Computed values

ordered CaBr1.5Cl0.5 (Pm), uniaxial strain ε = +2.4% along [001] by r2SCAN -> largest Cl–ligand distance in the first coordination shell 2.778 Å, mean strain normal to the load axis -0.989 %
hcp Os, (0001) in-plane biaxial strain of +1.5% by PET-OMat-S (machine-learned potential) -> cell volume per atom 14.7 Å^3/atom; vs observed: unstrained Os (P63/mmc): volume 13.99 Å³/atom (diffraction)
Ba2TiSnO6 (P4/mmm), pressurized to 12 GPa by SevenNet-l3i5 (machine-learned potential) -> cell volume per atom 13.0 Å^3/atom
Sn7C (Amm2) by MACE-MPA-0 (machine-learned potential) -> cell volume per atom 30.3 Å^3/atom
Bi2RuFeO6 (C2/m), at 3 GPa by AM05 (remark: doubtful) -> cell volume per atom 11.8 Å^3/atom
CoCuAl (F-43m) by SCAN -> theoretical bandgap 0.00 eV
Sr2SeSO2 (R3m) by SevenNet-l3i5 (machine-learned potential) -> enthalpy of formation -1.68 eV per atom
TaMoN2 (P-3m1) by PBEsol -> theoretical density 12.43 g/cc, mean nearest-neighbour (NN) spacing 2.184 Å, a 2.865 Å, length of lattice vector c 5.728 Å, Ta-site bond length averaged over the 6 nearest neighbours 2.197 Å
ReAg2Cl6 (R-3), -1.6% biaxial strain in the (0001) plane by HSE06@PBE -> magnetic moment 0.33 μB per atom
SrAl2HfO6 (Imm2), in the BaAl2HfO6 lattice by PBEsol -> mean nearest-neighbour (NN) spacing 1.987 Å, Sr-site bond length averaged over the 12 nearest neighbours 2.724 Å
Pb2ZnSe3 (Immm) by PET-OMat-S (machine-learned potential) (remark: without LO-TO splitting) -> highest phonon wavenumber at q = 0 (without LO–TO splitting) 145 cm^-1
ordered Mg0.5Zn0.5O (R-3m), +1.5% biaxial strain in (0001), no Poisson relaxation by PET-OMat-S (machine-learned potential) -> strain energy 5.149 meV per atom, mean biaxial stress (tension positive) 5.408 GPa
VPtSe2Te2 (Pm) by r²SCAN+D3(BJ) -> highest spin moment of any atom 1.363 μB
Fe6Co5Ni (Cmmm) by EAM (force field) -> cell volume per atom 11.4 Å^3/atom
cubic BaTiO3 (Pm-3m) by BLYP -> cell volume per atom 13.5 Å^3/atom; vs observed: volume 12.86 Å³/atom (diffraction)
In2AlP2Sb (Imm2) by r2SCAN (remark: doubtful: it includes the strain energy of another functional's geometry) -> enthalpy of formation -0.34 eV per atom
ordered Cd0.8Hg0.2S0.2Se0.8 (R3m), pressurized to 2 GPa by MACE-MPA-0 (machine-learned potential) -> cell volume per atom 28.3 Å^3/atom
In3PAsSb (Imm2) by PET-OMat-S (machine-learned potential) -> θD from the mean sound velocity 222.7 K
ordered In0.75Ga0.25P (Cm), (001) in-plane biaxial strain of -0.75% by LDA (remark: doubtful: the gap is so narrow that the bands may be inverted) -> conduction-band effective mass 0.04 mₑ
CdPbSSe (Pmm2) by PET-MAD-S 1.6 (machine-learned potential) -> cell volume per atom 32.0 Å^3/atom
ordered Ge0.5Sn0.5O2 (P-421m) by PBEsol -> theoretical density 6.555 g/cc, mean nearest-neighbour (NN) spacing 1.927 Å, a 4.599 Å, length of lattice vector c 6.117 Å, Sn-site bond length averaged over the 6 nearest neighbours 2.053 Å
CoNiO3 (R-3), (0001) in-plane biaxial strain of -3% by PBEsol -> density of states within about 0.2 eV of the Fermi energy 0.437 states/eV per atom, spin polarization ratio near the Fermi energy 78.30 %, highest spin moment of any atom 0.730 μB, mean biaxial stress (tension positive) -12.93 GPa
MoReS4, sheet by LDA (VWN) -> density of states within about 0.2 eV of the Fermi energy 0.555 states/eV per atom
GaN (Fmm2), pressurized to 1.5 GPa by GFN1-xTB (tight binding) (remark: doubtful: it relaxed to a cell whose proportions differ from the given one's by over 8%) -> wavenumber of the lowest-lying optical phonon at the Brillouin zone centre (negative if imaginary) -206.9 cm^-1